Simulation summary

[DFT-r2SCAN] Nb4CN(010) slab (#11), 9.3 Å thick: density of states N(E) averaged over approximately EF ± 0.2 eV = 0.686 states/eV per atom
[DFT (LDA)] ordered CdSe0.5S0.5 (#115), neutral missing cadmium atom (v(Cd)) (next to 4 Se), 24-atom supercell, referenced to the pure elements (remark: doubtful: it includes the strain energy of another functional's geometry): defect formation enthalpy ΔHf = 3.44 eV
[DFT (LDA)] YSc3In2N6 (C2/m): hole eff. mass (directional harmonic avg.) = 0.482 m_e
[DFT-PBEsol] AlScIn2O6 (#187), neutral missing scandium atom (v(Sc)), 40-atom supercell, referenced to the pure elements: defect formation enthalpy ΔHf = 13.42 eV
[DFT-PBE] Nb3Ga2 (P4/mbm), (100) surface, 6.9 Å film: work function = 4.17 eV
[DFT-PBE] GaIn2AsSb2(010) slab (#44), 20.2 Å thick: surface energy σ = 0.38 J m-2
[PET-OMat-S (machine-learned potential)] ordered Ta2.5Nb0.5CN2 (#44): bulk modulus = 292 GPa
[DFT (LDA)] Bi2Te2Se (#166), 2D sheet, number of layers: 1: ionization potential (IP) = 5.54 eV
[DFT-r2SCAN] Mn3As2 (#12): net magnetic moment μ = 1.66 μB/atom [measured: net moment 0.198 μB/atom (in a field of 10 kOe, at a low temperature, by magnetometry, on a powder)]
[DFT-r2SCAN] Ti2ZrN3 (#71): V/N = 10.5 Å^3/atom
[MACE-MPA-0 (machine-learned potential)] Y2O3 (#60): V/N = 14.5 Å^3/atom [measured: Y2O3 (Ia-3): volume 14.81 Å³/atom (diffraction)]
[revPBE] ordered GaAs0.5P0.5 (#156), neutral antisite arsenic on the phosphorus sublattice (As(P)) (site 3 of 3), 36-atom supercell, referenced to the pure elements (remark: doubtful: it includes the strain energy of another functional's geometry): defect formation enthalpy ΔHf = 0.27 eV
[PET-OMat-S (machine-learned potential)] B2NP(11-20) slab (#160), 8.7 Å thick: surface energy σ = 0.38 J m-2
[DFT-PBE] ordered Hf0.75Zr0.25 (#187): bulk modulus = 106 GPa
[DFT-r2SCAN] WC-type NbN (#187), phosphorus dopant on a nitrogen site (P(N)), doped at 1 in 27, biaxially strained by -0.5% in the (0001) plane: density of states N(E) averaged over approximately EF ± 0.4 eV = 0.102 states/eV per atom
[DFT-r2SCAN] GaScO3(001) slab (#62), 5.0 Å thick: calculated direct gap Eg,dir = 3.440 eV